Calculated properties

Compound; Symmetry; Case; experimental value; Functional; Result
Cr2V4O13; Fmmm; -; -; DFT (r2SCAN); largest spin moment on one atom 2.300 μB
silver sulfide; P2_12_12_1, no. 19; -; Ag2S (P21/c): volume = 18.90 Å³/atom (diffraction); DFT-PBEsol; volume 17 Å³ per atom
alpha-manganese sulfate; -; -; volume = 12.09 Å³/atom (diffraction); PET-OMat-S+D3(BJ) (machine-learned potential); volume 12 Å³ per atom
Mg4HfTiO8; P222_1, no. 17; (001)-plane biaxial strain: +2.4%; -; DFT-PBEsol; theoretical smallest direct gap 3.606 eV
NbPtTe4; P2/m; -; -; PBE+D3(BJ); formation energy -0.2 eV per atom
Ca2ScNbO6; Pmm2, no. 25; -; -; MACE-MPA-0+D3(BJ) (machine-learned potential); "shear modulus (Hill average) 48.12 GPa; Young's modulus (Hill average) 125.4 GPa; Poisson's ratio (Hill average) 0.303; longitudinal speed of sound in a polycrystal 6.637 km/s; transverse speed of sound in a polycrystal 3.531 km/s; elastic Debye temperature 493.1 K"
SiSn; R3m; -; -; PET-MAD-S 1.6 (machine-learned potential); volume 27 Å³ per atom
W3S5Se; Cm, no. 8; -; -; HSE06@PBE; theoretical smallest direct gap 1.729 eV